## Mg₂PdH₄ [I4/mmm]
GGA-PBEsol results
bulk elastic modulus: 78 GPa

## ScAlB₂N₄ [Pm]
optB88-vdW results
calculated lowest direct band-gap energy E_dir: 2.233 eV

## BaSrZn2Ge2 [P-3m1]
GGA-PBEsol results
average volume per atom: 25.2 A^3/atom

## CdMnTe₂ [Pmm2]
r²SCAN+rVV10 results
remark: not the ground state
calculated electronic band gap: 0.94 eV
experimental value: CdMnTe2 (alloy, F-43m): band gap = 2.2 eV (293 K, optical absorption edge)

## NiCo2In3 [P4/mmm]
r²SCAN results
remark: doubtful
modulus of rigidity (Hill average): 59.08 GPa
VRH Young's modulus: 153.9 GPa
second-order elastic constant C11: 181.1 GPa
second-order elastic constant C12: 107.5 GPa
second-order elastic constant C13: 101.8 GPa
second-order elastic constant C33: 185.5 GPa

## MgSnSe₃ [R3̄]
PBEsol+SOC results
average volume per atom: 24.3 A^3/atom

## BaYPt₂ [Amm2]
HSE results
calculated electronic band gap: 0.00 eV

## ZrIr2Zn [Fm-3m]
r²SCAN results
remark: doubtful
bulk resistivity at room temperature: 11.6 micro-ohm cm

## Hg₂Mg₃S₃Te₂ [R3m]
MACE-MPA-0 (machine-learned potential) results
lowest zone-center optical phonon frequency (negative if imaginary): 16.09 cm^-1

## SnSi₅ [Imm2], [001] axis strained uniaxially by -1.5%
B3PW91 results
calculated electronic band gap: 1.26 eV

## Ag₂CdGeSe₂Te₂ [C2], uniaxially strained by +1% along [010], zero transverse strain
M06-SX results
calculated lowest direct band-gap energy E_dir: 0.833 eV

## TiCoGe₂Si₂ [R3m]
r²SCAN results
c-axis resistivity–mean free path product: 17.17 10⁻¹⁶ Ω m²

## ordered Sn₀.₁₂₅Si₀.₈₇₅ [P4̄m2], -1% isotropic strain within the (001) plane
PET-MAD-S 1.6 (machine-learned potential) results
E_strain: 1.849 meV/atom
avg. in-plane stress (+ = tension): -1.378 GPa

## Mo₂PtB₂ [Immm], using the Mo₂CoB₂ cell parameters
HSE results
calculated electronic band gap: 0.00 eV

## hexagonal delafossite YCuO₂, -1% isotropic strain within the (0001) plane
AM05 results
calculated electronic band gap: 2.73 eV
experimental value: unstrained YCuO2 (phase not stated): optical gap = 3.5 eV

## base-centered orthorhombic (BCO) NiTi
HSEsol results
remark: without LO-TO splitting
highest Γ-point phonon frequency: 269 cm^-1

## Si₂CSn [Fmm2], +3% isotropic strain within the (010) plane
GGA-PBEsol results
lowest zone-center optical phonon frequency (negative if imaginary): 124.1 cm^-1

## SrAl₂S₂Se₂ [Cccm]
PET-OMat-S+D3(BJ) (machine-learned potential) results
E_f: -1.41 eV atom⁻¹

## FeCd₂Ag [P4/mmm], +3% isotropic strain within the (001) plane
HSE12s results
remark: doubtful
average volume per atom: 19.2 A^3/atom

## CS₂ (carbon disulfide) [R3̄c], at 4 GPa
r²SCAN+D3(BJ) results
volume change: -23.45 %

## CaMn2Si2N [I4/mmm]
MACE-MPA-0 (machine-learned potential) results
remark: not the ground state; without LO-TO splitting
highest Γ-point phonon frequency: 780 cm^-1

## PdNiGe [P4/nmm]
GGA-PBEsol results
bulk resistivity at room temperature: 11.8 micro-ohm cm

## HgBe3S2Se2 [Pmm2], +0.8% biaxial strain in the (001) plane
r²SCAN results
E_strain: 0.847 meV/atom
avg. in-plane stress (+ = tension): 0.915 GPa

## α-NaAlO2 [R-3m]
TM results
calculated electronic band gap: 5.07 eV